Calculated properties

HSEsol run on GaAl2N3 (space group Immm), +0.75% biaxial strain in the (010) plane finished: computed lowest direct bandgap = 4.037 eV; vs expt.: GaAl2N3 (alloy, P63mc): band gap 4.87 eV (film, optical transmittance and reflectance)
GLLB-SC run on trigonal Ca2TeCl2 (space group P-3m1, no. 164) finished: electron effective mass = 0.52 m_e